DFT results

wurtzite indium phosphide (space group P6$_{3}$mc, No. 186), uniaxial strain ∥ [11-20]: -0.8%; GFN1-xTB (tight binding); volume 26.6 Å3/atom; vs expt.: unstrained InP (F-43m): volume = 25.27 Å³/atom (diffraction)
GaNbO$_{4}$ (gallium niobate) (space group C2/m, No. 12); MS-PBEl (remark: doubtful: it includes the strain energy of another functional's geometry); E$_{form}$ -2.30 eV/atom
ordered Cs$_{0.5}$Na$_{0.5}$H (space group R3m, No. 160); r2SCAN; volume 22.0 Å3/atom
AgLa2Y (space group P4/mmm); OFR2; E$_{form}$ 0.00 eV/atom
CuO (space group F-43m), -2.4% uniaxial strain along [110]; HSE06 (remark: doubtful: the cells may differ in a second way, such as a distortion that only some of them made, so their differences needn't come from the stated change; without LO-TO splitting); highest-frequency Γ mode without LO–TO splitting 362 cm-1; vs expt.: unstrained CuO (monoclinic tenorite, C2/c): highest zone-centre phonon = 633.5 cm⁻¹ (powder, in situ Raman)
Na2 O4 Pd3 (space group Immm, No. 71); HSE06; calculated direct band gap 1.968 eV
BaCu2P4 (space group Fddd); MACE-MPA-0 (machine-learned potential); volume 21.3 Å3/atom
C3 Cd2 (space group C2/m, No. 12); r2SCAN; E$_{form}$ 0.77 eV/atom
Ga2Al3N5 (space group R3m); TPSS; calculated bandgap 2.65 eV; vs expt.: Ga2Al3N5 (alloy, P63mc): band gap = 5.0 eV (film, 10 K, band-edge photoluminescence peak)
LaWN$_{3}$ (lanthanum tungsten nitride) (space group P2$_{1}$/m, No. 11), same cell size and shape as YWN$_{3}$; PBEsol (remark: doubtful); static dielectric constant κ 23.4
Al2 As7 B3 Ga2 (space group I-4m2, No. 119); r²SCAN0+SOC; calculated bandgap 2.06 eV
Ru3RhSn8 (space group P422), +1% biaxial strain in the (100) plane; r2SCAN; volume 19.9 Å3/atom